DFT results

With DFT (r2SCAN), we obtain for Fe$_{3}$Ac (P2$_{1}$/m, monoclinic) a volume of 19.2 Å³ per atom.
With DFT (r2SCAN), we obtain for Al$_{12}$O$_{17}$ (Cm, monoclinic) a volume of 10.7 Å³ per atom.
Calculations on Zn2AsBr (I-42d, No. 122) with r²SCAN+rVV10 yield a volume of 24.4 Å³ per atom.
With r²SCAN+rVV10, we obtain for ZrIn$_{2}$Se$_{2}$ (P-3m1, trigonal) a volume of 25.5 Å³ per atom.
Calculations on Ga$_{16}$In$_{7}$BiN$_{24}$ (Pm, monoclinic) with hybrid DFT (HSE06) yield a volume of 12.7 Å³ per atom.
Calculations on Zr$_{16}$CuCN$_{14}$ (P3m1, trigonal) (without spin polarization) with DFT (r2SCAN) yield a volume of 12.5 Å³ per atom.
With r²SCAN+rVV10, we obtain for BiBa$_{2}$LiSe (P6$_{3}$/mmc, hexagonal) a volume of 34.2 Å³ per atom.
With r²SCAN+U, we obtain for NiBO$_{3}$ (R-3, rhombohedral) a volume of 8.3 Å³ per atom.
With DFT (r2SCAN), we obtain for BaSc2O4 (C2/c) a volume of 14.0 Å³ per atom. As measured, it has a volume of 14.05 Å³/atom (diffraction).
Calculations on Sc$_{12}$Sb$_{4}$N$_{11}$ (P-3m1, trigonal) with DFT (r2SCAN) yield a volume of 14.4 Å³ per atom.
With DFT (r2SCAN), we obtain for Ba$_{4}$Ge$_{3}$O$_{10}$ (C2/c, monoclinic) a volume of 16.9 Å³ per atom.
Calculations on NbPd3 (Pmmn) with DFT (r2SCAN) yield a volume of 15.3 Å³ per atom. Experimentally, NbPd3 (I4/mmm) has a volume of 14.90 Å³/atom (diffraction).
Calculations on IrCaAs (Pnma, orthorhombic) with DFT (r2SCAN) yield a volume of 18.6 Å³ per atom.
With rev-vdW-DF2, we obtain for MoTeSe (P2$_{1}$/c, monoclinic) a volume of 23.8 Å³ per atom.
Calculations on GaTlO$_{2}$ (I-42d, tetragonal) with r²SCAN+rVV10 yield a volume of 15.7 Å³ per atom.
With DFT (r2SCAN), we obtain for Fe2Pd7 (C2/m) a volume of 14.5 Å³ per atom.